Simulation summary

crystal & space group & case & method & computed smallest direct gap [eV] & experiment \\
\hline
Ga2InP3 & No. 156 & under uniaxial strain of -2% in the [0001] direction & HSE06@PBE & 1.825 & - \\
tetragonal O2Zr & - & P = 8 GPa & rSCAN & 4.827 & O2Zr (tetragonal, P42/nmc): smallest direct gap 5.87 eV (film, nanostructure, 5 nm layers in Al2O3 nanolaminate, Al2O3 absorption subtracted, optical transmission and reflection) \\
3R-GaSe & - & -0.75% isotropic strain within the (0001) plane & PBEsol0 & 2.283 & unstrained GaSe (R3m): band gap 2.0 eV \\
GeSi3 & No. 160 & P = 1 GPa & B3PW91 & 2.294 & - \\
Li3PS4 & No. 121 & - & GW (G₀W₀@PBEsol) & 4.571 & - \\
AlF3 & No. 221 & under uniaxial strain of +1.5% in the [001] direction & HSE06@PBE & 10.65 & unstrained AlF3 (R-3c): band gap 11.0 eV (approximate value) \\
ZrSiO4 & P2 & - & GGA-PBEsol & 4.622 & - \\
CdSnO2 & P4mm & at 2 GPa & HSE06@PBE & 1.593 & - \\